DFT results

wurtzite aluminum antimonide; GGA-PBEsol; elastic constant C33: 110.1 GPa; elastic constant C44: 22.49 GPa
Bi2 Fe1 O6 Sc1 in R3, rhombohedral; GGA-PBEsol (remark: not the ground state); elastic constant C33: 136.3 GPa; elastic constant C44: 39.89 GPa; largest spin moment on one atom: 3.682 μB; Poisson's ratio (Hill average): 0.327; longitudinal speed of sound in a polycrystal: 4.608 km/s; transverse speed of sound in a polycrystal: 2.335 km/s
2H-tungsten diselenide in P6$_3$/mmc, hexagonal; rev-vdW-DF2; elastic constant C33: 50.00 GPa; elastic constant C44: 17.19 GPa; Poisson's ratio (Hill average): 0.202 [experiment: WSe2 (2H, P63/mmc): C33 = 52.1 GPa (few layers, 300 K, Raman spectroscopy with linear chain analysis), C44 = 18.6 GPa (few layers, 300 K, Raman spectroscopy with linear chain analysis)]
wurtzite InP in P63mc; PW91; elastic constant C33: 120.1 GPa; elastic constant C44: 26.19 GPa; Poisson's ratio (Hill average): 0.281; Vickers hardness (empirical estimate): 4.684 GPa; longitudinal speed of sound in a polycrystal: 4.746 km/s; transverse speed of sound in a polycrystal: 2.619 km/s [experiment: InP (F-43m): Poisson's ratio = 0.292 (isotropic average of measured elastic constants), Knoop hardness = 5.4 GPa, longitudinal speed of sound = 4.99 km/s; InP (zincblende, F-43m): transverse speed of sound = 3.103 km/s (300 K, one of two shear modes)]